Calculated properties

When rutile magnesium difluoride (P42/mnm) (+1.5% biaxial strain in the (001) plane) is calculated with PW91, the theoretical band gap is 6.65 eV. Experiment gives unstrained MgF2 (P42/mnm) a band gap of 12.4 eV (reflectance).